Simulation summary

Ta3NbO10 (Cm) by r²SCAN => calculated widest gap near the Fermi level 2.359 eV, calculated gap between filled and empty levels 2.359 eV
Cd3 Pb1 S1 Se3 (Pmm2), neutral Se antisite on the Pb site (Se$_{\mathrm{Pb}}$), 32-atom supercell by DD-r2SCANH => calculated widest gap near the Fermi level 2.190 eV, calculated gap between filled and empty levels 2.190 eV
monoclinic ZrO$_2$ (P2$_1$/c) by OFR2 => calculated widest gap near the Fermi level 3.677 eV, calculated gap between filled and empty levels 3.677 eV; vs observed: band gap 5.5 eV
In2GaSe3 (C2/m), Si substituting for Ga, 1 in 6 by TASK => calculated widest gap near the Fermi level 1.623 eV, calculated gap between filled and empty levels 0.000 eV
GaAl7N7As (Pm), In substituting for Al (site 1 of 7), 1 in 14 by r2SCANh (remark: doubtful) => calculated widest gap near the Fermi level 0.340 eV, calculated gap between filled and empty levels 0.340 eV
Cd1 Mg3 O8 Sn2 (Imm2), neutral vacant O site (Va$_{\mathrm{O}}$) (next to 1 Cd, 1 Mg and 2 Sn), 28-atom supercell by HSE => calculated widest gap near the Fermi level 2.137 eV, calculated gap between filled and empty levels 2.137 eV
Al1 Cu2 Ga1 O4 (Pmma), neutral vacant O site (Va$_{\mathrm{O}}$) (next to 1 Al, 1 Cu and 2 Ga), 32-atom supercell by HSE => calculated widest gap near the Fermi level 2.821 eV, calculated gap between filled and empty levels 2.821 eV; vs observed: undoped CuAl0.5Ga0.5O2 (alloy, R-3m): band gap 2.84 eV (optical absorption)
HfSSe, neutral Se-on-Hf antisite (next to 2 S and 4 Se) in a sheet, 36-atom cell by LDA => calculated widest gap near the Fermi level 0.976 eV, calculated gap between filled and empty levels 0.976 eV
Mg2 S3 Se3 Zn4 (Pm), neutral vacant Se site (Va$_{\mathrm{Se}}$) (site 2 of 3), 24-atom supercell by r²SCAN => calculated widest gap near the Fermi level 1.995 eV, calculated gap between filled and empty levels 1.995 eV
Fe1 Si2 (Cmce), W replacing Fe (W$_{\mathrm{Fe}}$) (site 1 of 2), dopant: W, 6.25% by DD-PBE0 => calculated widest gap near the Fermi level 0.482 eV, calculated gap between filled and empty levels 0.482 eV; vs observed: undoped Fe1 Si2 (β, Cmce): band gap 0.85 eV (direct)
FrNa2P (Pmmn) by HSE => calculated widest gap near the Fermi level 0.657 eV, calculated gap between filled and empty levels 0.657 eV
Pb2 S2 Se1 Sn1 (P1) by HSE => calculated widest gap near the Fermi level 0.274 eV, calculated gap between filled and empty levels 0.274 eV
orthorhombic BeSiN$_2$, Mo replacing Si (Mo$_{\mathrm{Si}}$), site fraction 1/8 by HSE => calculated widest gap near the Fermi level 2.591 eV, calculated gap between filled and empty levels 2.591 eV, net spin moment of the cell 2 μB
MgHgTe2 (I-42d) by r²SCAN => calculated widest gap near the Fermi level 1.236 eV, calculated gap between filled and empty levels 1.236 eV
Mg1 O6 Zn5 (P$\bar{4}$m2), neutral vacant Mg site (Va$_{\mathrm{Mg}}$), 48-atom supercell by HSE => calculated widest gap near the Fermi level 1.252 eV, calculated gap between filled and empty levels 0.859 eV, net spin moment of the cell 2 μB, largest spin moment on one atom 0.455 μB
smirnite (Bi$_2$TeO$_5$), Hf replacing Bi (Hf$_{\mathrm{Bi}}$) (3-fold site), site fraction 1/8 by LDA => calculated widest gap near the Fermi level 2.106 eV, calculated gap between filled and empty levels 0.000 eV; vs observed: undoped Bi2TeO5 (Aem2): band gap 3.21 eV
Al1 Be4 Co1 (F$\bar{4}$3m) by HSE => calculated widest gap near the Fermi level 0.651 eV, calculated gap between filled and empty levels 0.651 eV
B1 Ga4 In1 P6 (P3m1), Ge replacing P (Ge$_{\mathrm{P}}$) (site 5 of 6), site fraction 1/24 by r²SCAN (remark: doubtful) => calculated widest gap near the Fermi level 0.266 eV
SrZrAs2O8 (C2/m), P substituting for As, 1 in 6 by DD-r2SCANH => calculated widest gap near the Fermi level 7.325 eV, calculated gap between filled and empty levels 7.325 eV
SnGe3Te4 (R3m), neutral Ge-on-Sn antisite, 32-atom cell by r2SCANh => calculated widest gap near the Fermi level 0.648 eV, calculated gap between filled and empty levels 0.648 eV
Br9 Nb2 S4 Tl5 (C2/m), In replacing Tl (In$_{\mathrm{Tl}}$) (6-fold site), site fraction 1/10 by HSE => calculated widest gap near the Fermi level 2.684 eV, calculated gap between filled and empty levels 2.684 eV
Cd8SeTe7 (P3m1), Bi substituting for Te (site 1 of 7), 1 in 21 by HSE => calculated widest gap near the Fermi level 0.783 eV, calculated gap between filled and empty levels 0.000 eV
O8 Si1 Sn6 (F$\bar{4}$3m), Mn replacing Sn (Mn$_{\mathrm{Sn}}$), dopant: Mn, 8.33% by HSE => calculated widest gap near the Fermi level 2.025 eV, calculated gap between filled and empty levels 2.025 eV, net spin moment of the cell 5 μB, largest spin moment on one atom 4.216 μB
beta-HgS (F-43m) by r2SCAN0 (remark: doubtful: differences from other cells or methods may come from unequal k-meshes, smearings or other settings) => calculated widest gap near the Fermi level 1.331 eV, calculated gap between filled and empty levels 1.331 eV; vs observed: HgS (F-43m): optical gap 0.54 eV (film, absorption edge from transmission and reflection)
Ge5 Si6 Sn1 (Pm), B replacing Si (B$_{\mathrm{Si}}$) (site 4 of 6), site fraction 1/24 by HSE (remark: doubtful: the k-mesh, or the interpolation on it, may be too coarse) => calculated widest gap near the Fermi level 0.702 eV
Ag1 Al3 As2 Se2 (P$\bar{4}$m2), I replacing Se (I$_{\mathrm{Se}}$), dopant: I, 25% by GGA-PBEsol => calculated widest gap near the Fermi level 0.515 eV, calculated gap between filled and empty levels 0.000 eV
Ca2AlBiO6 (P21/c) by mBJ (remark: doubtful: the result may have an error that comes from the set-up or the analysis) => calculated widest gap near the Fermi level 3.443 eV
Ba2 Bi1 O6 Ta1 (R$\bar{3}$) by MN12-SX => calculated widest gap near the Fermi level 3.833 eV, calculated gap between filled and empty levels 3.833 eV; vs observed: Ba2 Bi1 O6 Ta1 (R-3): band gap 3.2 eV (film, 40 nm, optical absorption)
anti-bixbyite Mg$_3$N$_2$, Ni replacing Mg (Ni$_{\mathrm{Mg}}$), site fraction 1/24 by GGA-PBEsol => calculated widest gap near the Fermi level 0.324 eV, calculated gap between filled and empty levels 0.324 eV; vs observed: undoped Mg3N2 (Ia-3): band gap 2.8 eV
Al1 In2 P3 (Pm), Ge replacing Al (Ge$_{\mathrm{Al}}$) (site 2 of 2), site fraction 1/4 by HSE => calculated widest gap near the Fermi level 0.866 eV, calculated gap between filled and empty levels 0.000 eV
Sr2PbO4-type Cd$_2$SnO$_4$, Ru replacing Cd (Ru$_{\mathrm{Cd}}$), site fraction 1/8 by HSE => calculated widest gap near the Fermi level 1.866 eV, calculated gap between filled and empty levels 0.000 eV
Sr2AlNbO6 (Fm-3m), As substituting for Nb, 1 in 4 by r2SCAN+D3(BJ)-ATM => calculated widest gap near the Fermi level 3.323 eV, calculated gap between filled and empty levels 3.323 eV